DFT results

DFT (PBE) run on TiNb2TaO8 [Pm, monoclinic], +3.6% biaxial strain in the (010) plane finished: volume = 12.3 Å³/atom
DFT-LDA run on Y2GaIn2As [Amm2, orthorhombic] finished: volume = 21.7 Å³/atom
WC run on In3As2Sb [P3m1, trigonal] finished: volume = 30.1 Å³/atom
MACE-MPA-0 (machine-learned potential) run on GeSc2S2Te2 [I-4m2, tetragonal] finished: volume = 25.1 Å³/atom
revTPSS run on B2 IrAl, at 8 GPa finished: volume = 13.0 Å³/atom
r2SCAN meta-GGA run on In2GaAl3Sb6 [P3m1, trigonal] finished: volume = 31.2 Å³/atom
CHGNet 0.3.0 (machine-learned potential) run on Zr2V3N5 [R-3m, rhombohedral], -0.75% uniaxial strain along [0001] finished: volume = 10.2 Å³/atom
DFT (PBEsol) run on CuHgO2 [P3m1, trigonal] finished: volume = 13.6 Å³/atom
PET-OMat-S+D3(BJ) (machine-learned potential) run on gamma-AlH3, -1.5% biaxial strain in the (010) plane finished: volume = 9.1 Å³/atom; vs measured: unstrained AlH3 (Pnnm): volume 9.52 Å³/atom (293 K, diffraction)
rev-vdW-DF2 run on W4S3Se5 [P3m1], +1.5% uniaxial strain along [0001] finished: volume = 19.9 Å³/atom
DFT (PBEsol) run on tetragonal CsO2, at 1.5 GPa finished: volume = 20.9 Å³/atom; vs measured: CsO2 (I4/mmm) at ambient pressure: volume 24.55 Å³/atom (diffraction)
DFT (PBEsol) run on TiCoNi2Ge4 [Pm, monoclinic] finished: volume = 13.8 Å³/atom